Simulation summary

* Co4Al3Ge (P4/mmm, no. 123), -2% biaxial strain in the (001) plane: DFT-PBEsol lattice constant a 2.780 Å, lattice constant c 11.59 Å, density 7.220 g/cm³, mean distance to the nearest neighbour 2.423 Å, shortest distance from Co to its first shell of neighbours 2.412 Å, longest distance from Co to its first shell of neighbours 2.950 Å
* mercury(II) molybdate (C2/c, no. 15): DFT-r2SCAN (remark: doubtful: two programs disagree under PBEsol) lattice constant a 11.28 Å; vs observed: a = 11.282, b = 6.055, c = 5.154 Å (structure determination, on the paper's own axes)